DFT results

Q: What does r2SCAN give for Y3Cu2Ga9 (space group Immm)?
A: The shear modulus is 51 GPa and the Young's modulus is 127 GPa.

Q: What does r2SCAN give for Y$_3$Pd$_{12}$Bi (space group P4/mmm)?
A: The volume is 17.2 Å³/atom.

Q: What does a Pourbaix diagram (r2SCAN, with tabulated energies of ions and oxides) give for Hf$_6$N (space group P-31m) (pH: 7)?
A: The driving force to decompose in water at pH 7 and 1.23 V is 9.21 eV per atom, the share of its atoms other than O and H that dissolve or leave as gas at pH 7 and 1.23 V is 14 % and the volume of the solids with oxygen that it turns into at pH 7 and 1.23 V, over its own is 1.5.

Task: estimate the r2SCAN result for the (011) surface of Cu7S4 (space group Pnma).
Answer: work function 5.11 eV

Q: What does the study of doping limits (r2SCAN, against HSE06's band edges) give for Ag$_2$ZnSiTe$_4$ (space group I-4)?
A: The n-type doping limit below the conduction-band bottom is 0.76 eV and the p-type doping limit above the valence-band top is -0.05 eV.

Q: What does r2SCAN give for Sr$_3$Pd$_2$Sb$_3$ (space group Cmcm)?
A: The density is 6.42 g/cm³, the energy above competing phases is 25 meV/atom, the cohesive energy is 3.68 eV/atom and the states at Fermi level is 0.29 per eV per atom.

Q: What does the study of a defect (r2SCAN+rVV10, against HSE06's band edges) give for B$_\text{C}$ in LiHC$_2$O$_2$ (space group P-1)?
A: The defect's formation energy in mid-gap, under the growth that favours it is 2.51 eV.

Q: What does PBEsol give for W2B (space group I4/mcm)?
A: The net magnetic moment is 0.00 μB/atom.

Task: estimate the r2SCAN result for Be$_2$Sn$_2$SbP$_3$ (space group C2).
Answer: bulk modulus 71 GPa

Task: estimate the r2SCAN result for SrCu$_2$GeS$_4$ (space group P3$_2$21) (remark: another defect is cheaper).
Answer: energy of the cheapest swap of two unlike atoms 2.27 eV

Q: What does G0W0 with the Wannier-Mott model (from r2SCAN) give for CdZn3Se4 (space group P-43m) (remark: with the binding by the Wannier-Mott model)?
A: The computed optical gap by G0W0 and the Bethe-Salpeter equation is 2.39 eV and the energy of the lowest direct exciton by G0W0 and the Bethe-Salpeter equation is 2.39 eV.
Experiment gives CdZn3Se4 (alloy, F-43m) a band gap of 2.46 eV (film, 15 K, photoluminescence).

Q: What does r2SCAN+rVV10 give for Cs$_2$SiSe$_4$ (space group C2/m)?
A: The density is 4.13 g/cm³, the energy above competing phases is -26 meV/atom and the cohesive energy is 3.49 eV/atom.

Task: estimate the r2SCAN result for scheelite-type SrMoO4 (space group I41/a).
Answer: density 4.69 g/cm³, energy above competing phases -256 meV/atom and cohesive energy 5.90 eV/atom
In the lab, it shows a density of 4.662 g/cm³ (scheelite).

Q: What does r2SCAN give for Cu$_2$Au (space group Cmcm)?
A: The shear modulus is 41 GPa and the Young's modulus is 113 GPa.

Task: estimate the r2SCAN+rVV10 result for AuBi$_2$ (space group I4/mmm).
Answer: density 13.13 g/cm³, energy above competing phases 169 meV/atom, cohesive energy 2.77 eV/atom and states at Fermi level 0.55 per eV per atom

Q: What does the study of a defect (r2SCAN, against HSE06's band edges) give for C$_\text{N}$ in β-Si$_3$N$_4$?
A: The defect's formation energy in mid-gap, under the growth that favours it is 1.53 eV.

Task: estimate the the study of doping limits (r2SCAN+rVV10, against HSE06's band edges) result for Sn(SCN)F (space group Pnma).
Answer: n-type doping limit below the conduction-band bottom 1.99 eV

Task: estimate the DD-RSH-CAM with spin-orbit coupling result for BaAg$_2$SnS$_4$ (space group I222).
Answer: computed band gap 1.93 eV
As measured, it has a band gap of 1.88 eV (orthorhombic, single crystal).

Task: estimate the r2SCAN result for ordered Mg$_{0.75}$Zn$_{0.25}$S (space group P3m1).
Answer: density 2.53 g/cm³, energy above competing phases 31 meV/atom and cohesive energy 3.77 eV/atom

Q: What does rev-vdW-DF2 give for tetragonal PbSnF$_4$?
A: The formation energy is -2.40 eV/atom.

Q: What does DD-RSH-CAM give for calcium ferrite-type CaAl$_2$O$_4$?
A: The computed excess of the least direct gap over the band gap by DD-RSH-CAM is 0.00 eV.

Q: What does rev-vdW-DF2 give for SbF5 (space group C2/c)?
A: The formation energy is -2.22 eV/atom.

Q: What does r2SCAN+rVV10 give for the (010) surface of Ba2ZnSb2 (space group Ibam)?
A: The surface energy is 0.42 J/m2.

Task: estimate the HSE06 result for DyNbO$_4$ (space group I4$_1$/a) (remark: 4f levels left out).
Answer: computed least direct gap 5.74 eV and computed band gap with spin-orbit coupling 5.58 eV
Measurements on DyNbO4 (C2/c) find an optical gap of 4.93 eV (from a fit with excitons, not a Tauc plot, at room temperature, by diffuse reflectance, on a powder). Measurements on DyNbO4 (monoclinic fergusonite, C2/c) find a band gap of 4.93 eV (powder, UV-vis diffuse reflectance).